DFT results

1. KCl(001) surface, 12.5 Å film: LDA electron affinity (EA) 1.41 eV [experiment: KCl (Fm-3m): electron affinity 0.6 eV (published photoelectric threshold minus luminescence-excitation gap)]
2. ZrOS (P3m1), sheet, 2 layers: HSE06@PBE calculated E_g^dir 1.717 eV